Computed values

Q: What does rVV10 give for tetragonal AlLiSe2 (space group P-4m2)?
A: The volume is 22.9 Å³/atom.

Task: estimate the TM result for ZnGa2Se4 (space group P-42m).
Answer: volume 23.4 Å³/atom

Task: estimate the MACE-MPA-0 (machine-learned potential) result for KMnO2 (space group P2/c).
Answer: volume 13.9 Å³/atom

Q: What does non-SCC DFTB (tight binding) give for β-cristobalite SiO2 (space group I-42d) (biaxially strained by +3% in the (110) plane)?
A: The volume is 14.8 Å³/atom.
When unstrained SiO2 (P3221) is measured, the volume is 12.56 Å³/atom (diffraction).

Q: What does MACE-MPA-0 (machine-learned potential) give for rhombohedral ordered Cd0.5Zn0.5S0.25Se0.75 (space group R3m)?
A: The volume is 25.9 Å³/atom.

Q: What does HISS give for tetragonal Ru2BaAsP (space group I4mm)?
A: The volume is 20.2 Å³/atom.

Q: What does GGA-PBEsol give for tetragonal InCuNi2 (space group P4/mmm)?
A: The volume is 12.8 Å³/atom.

Q: What does PET-MAD-S 1.6 (machine-learned potential) give for tetragonal Tl2ZnSe4 (space group I-42m)?
A: The volume is 28.6 Å³/atom.

Q: What does HISS give for monoclinic AuAgPt2 (space group P2/m) (biaxially strained by +2% in the (001) plane)?
A: The volume is 16.4 Å³/atom.

Task: estimate the optPBE-vdW result for tetragonal AuMgSrGe2 (space group I-4m2).
Answer: volume 22.5 Å³/atom

Task: estimate the GGA-PBEsol result for tetragonal Al4CN2O (space group I-42m) (at a pressure of 9 GPa).
Answer: volume 10.4 Å³/atom

Q: What does PET-MAD-S 1.6 (machine-learned potential) give for tetragonal In5ZnCa (space group P4/mmm)?
A: The volume is 24.6 Å³/atom.

Task: estimate the SG4 result for rhombohedral GaAuS2 (space group R-3m).
Answer: volume 19.6 Å³/atom

Task: estimate the HSE result for Sr2NiCu (space group R3m).
Answer: volume 30.6 Å³/atom

Q: What does r2SCAN+rVV10 give for Ca2Rh3Ni (space group R-3m) (+1% uniaxial strain along [1-100])?
A: The volume is 16.8 Å³/atom.

Task: estimate the r²SCAN result for Ac2NTeI (space group C2/m).
Answer: volume 35.0 Å³/atom